DFT results

Calculations on HfNbCu in P4/nmm with DFT (r2SCAN) yield a V/N of 17.1 Å³ per atom.
With DFT (r2SCAN), we obtain for Li7SbO6 in R3 a V/N of 9.2 Å³ per atom. When Li7SbO6 (R3) is measured, the volume is 9.05 Å³/atom (diffraction).
Calculations on Mg8In in I4/mmm with DFT (r2SCAN) yield a V/N of 22.5 Å³ per atom.
With DFT (r2SCAN), we obtain for SrGe(BO3)2 in R-3 a V/N of 10.8 Å³ per atom.